We ran r²SCAN+U on LiNiCoO4 (Imma) and found that its volume is 9.0 Å³/atom. We ran DFT (r2SCAN) on Rb8Pd3Au2O6 (Pmmm) and found that its volume is 26.8 Å³/atom. When monoclinic VOBrCl (C2) is calculated with r²SCAN+rVV10, the volume is 19.9 Å³/atom. When Li11Mn5SbO18 (Cc) is calculated with r²SCAN+U, the volume is 8.7 Å³/atom. We ran r²SCAN+U on monoclinic potassium vanadium oxide (KV₄O₁₀) (C2/m) and found that its volume is 13.3 Å³/atom. Experiment gives KV4O10 (Cmcm) a volume of 13.26 Å³/atom (diffraction). When tetragonal UAsN (P4/nmm) is calculated with r²SCAN+rVV10, the volume is 18.3 Å³/atom. We ran DFT (r2SCAN) on hexagonal lithium nickel nitride (Li₇Ni₂N₃) (P6/mmm) and found that its volume is 10.8 Å³/atom. When LaRh2Si2 (I4/mmm) is calculated with DFT-PBE, the volume is 17.7 Å³/atom. When Rh3Al4 (P4/mmm) is calculated with DFT-PBE, the volume is 14.9 Å³/atom. We ran DFT-PBE on monoclinic Ge₅O₃(BO₃)₂Te₄ (C2) and found that its volume is 36.5 Å³/atom. We ran r²SCAN+U on rhombohedral Ba₂SrMnTc₂O₉ (R-3m) and found that its volume is 13.6 Å³/atom. We ran DFT-PBE on monoclinic Fe₂SbF₉ (C2) and found that its volume is 14.4 Å³/atom. We ran DFT-PBE on SiC (Pbca) and found that its volume is 11.0 Å³/atom. Measurements on SiC (R3m) find a volume of 10.33 Å³/atom (diffraction). We ran DFT (r2SCAN) on orthorhombic Sr-Pt-Cd compound SrPtCd (Pnma) and found that its volume is 24.3 Å³/atom. When SrPtCd (Pnma) is measured, the volume is 24.41 Å³/atom (298 K, diffraction). We ran r²SCAN+rVV10 on monoclinic RaSiI₆ (C2/c) and found that its volume is 37.4 Å³/atom. We ran DFT-PBE on cubic cesium rubidium chloride (CsRbCl₂) (Fm-3m) and found that its volume is 34.9 Å³/atom. We ran r²SCAN+U on tetragonal VOF (P4₂/m) and found that its volume is 10.9 Å³/atom. When orthorhombic Cd(OH)₂ (Pna2₁) is calculated with r²SCAN+D3, the volume is 9.9 Å³/atom. Experimentally, Cd(OH)2 (Cm) has a volume of 9.85 Å³/atom (diffraction). We ran r²SCAN+rVV10 on cubic Mn-Pd-Bi compound MnPdBi (F-43m) and found that its volume is 21.2 Å³/atom. We ran r²SCAN+U+rVV10 on monoclinic Cs₂Cr₂Cl₃F₃ (Cc) and found that its volume is 24.4 Å³/atom. When tetragonal titanium technetium silicide (TiTcSi) (P4/nmm) is calculated with DFT (r2SCAN), the volume is 15.1 Å³/atom. We ran hybrid DFT (HSE06) on rhombohedral rubidium tantalum fluoride (RbTaF₆) (R-3) and found that its volume is 17.9 Å³/atom. We ran r²SCAN+rVV10 on cubic cesium platinum iodide (Cs₂PtI₆) (Fm-3m) and found that its volume is 40.4 Å³/atom. In experiments on it, the volume is 38.59 Å³/atom (diffraction). When tetragonal GeVO₄ (I4₁md) is calculated with r²SCAN+rVV10, the volume is 9.5 Å³/atom. When tetragonal KAl₂PS₆ (I4cm) is calculated with DFT (r2SCAN), the volume is 27.5 Å³/atom. We ran r²SCAN+U on monoclinic iron oxide (FeO) (C2/c) and found that its volume is 10.5 Å³/atom. Experiment gives FeO (R-3m) a volume of 10.05 Å³/atom (10 K, diffraction). When Ca6Pt3Sn (P63mc) is calculated with DFT-PBE, the volume is 26.3 Å³/atom. We ran DFT (r2SCAN) on trigonal lithium iridium thallium hydride (LiIrTl₂H₆) (P-3m1) and found that its volume is 13.4 Å³/atom. We ran DFT-PBE on BaTe (Pm-3m) and found that its volume is 38.2 Å³/atom. Measurements on BaTe (Fm-3m) find a volume of 42.62 Å³/atom (diffraction). We ran r²SCAN+U+rVV10 on PbNiO3 (R3c) and found that its volume is 11.7 Å³/atom. When tetragonal lanthanum nickel gallium silicide (LaNi₂GaSi) (I4mm) is calculated with DFT (r2SCAN), the volume is 17.0 Å³/atom. We ran DFT (r2SCAN) on tetragonal sodium palladium hydride (Na₂PdH₄) (I4/mmm) and found that its volume is 12.9 Å³/atom.